First-principles data

monoclinic InAlSe5 (Cc, No. 9) / rev-vdW-DF2 / average volume per atom 26.3 A^3/atom
orthorhombic Rb4I3BrF4 (Amm2, No. 38) / HSE06 / average volume per atom 30.6 A^3/atom
rock-salt ThC (Fm-3m, No. 225) / r2SCAN+SOC / average volume per atom 19.1 A^3/atom
orthorhombic Na2K3I5 (Immm, No. 71) / PBEsol / average volume per atom 38.9 A^3/atom
monoclinic Pt2Se3S (P2/m, No. 10) / r2SCAN+D3(BJ) / average volume per atom 21.0 A^3/atom
rhombohedral AlCr2C (R-3m, No. 166) / PET-OMat-S (machine-learned potential) / average volume per atom 11.2 A^3/atom
cubic ZrAg3LiSe4 (P-43m, No. 215) / r²SCAN / average volume per atom 26.3 A^3/atom
hexagonal Pt (P6_3/mmc, No. 194) / r²SCAN / average volume per atom 15.3 A^3/atom [lab value: Pt (Fm-3m): volume = 15.09 Å³/atom (diffraction)]